Computed values

formula; space group; system; theory; computed band gap [eV]; observed
monoclinic molybdenum dioxide; P21/c; -; r²SCAN0; 1.5; -
Ga3Ce3Ge2O10S3; P-62c; on the r2SCAN structure; CAM-B3LYP; 6.6; -
cubic cesium silver antimony chloride; -; on the r2SCAN+rVV10 structure; an optimally tuned hybrid with spin-orbit coupling; 3.0; -
spinel Sn3N4; Fd-3m; on the r2SCAN structure; LC-ωPBE; 6.8; band gap = 1.55 eV (γ, spinel)
wurtzite-derived Zn2PN3; -; on the r2SCAN structure; an optimally tuned hybrid with spin-orbit coupling; 4.7; band gap = 3.7 eV (powder, diffuse reflectance)
2H-tin disulfide; -; on the r2SCAN+rVV10 structure; DD-RSH-CAM with spin-orbit coupling; 2.7; band gap = 2.1 eV (berndtite)
MnPS3; C2/m; -; DFT (LDA); 0.0; optical gap = 3.0 eV (monoclinic)
zinc-blende BeS; F-43m; -; hybrid DFT (HSE06); 4.1; band gap = 5.5 eV
crednerite MnCuO2; -; on the r2SCAN+U structure; CAM-B3LYP; 5.1; -
1T-titanium disulfide; -; -; r²SCANh; 0.7; band gap = 0.3 eV (give or take 0.1, an indirect gap, at an unstated temperature, by angle-resolved photoemission, on a nearly stoichiometric sample)
cobalt monoboride; Pnma; -; PBE0; 0.5; band gap = 0 eV (a metal, no gap)
ZrSnS3; Pnma; -; HSE06+D3; 1.3; band gap = 1.21 eV (powder, optical measurement)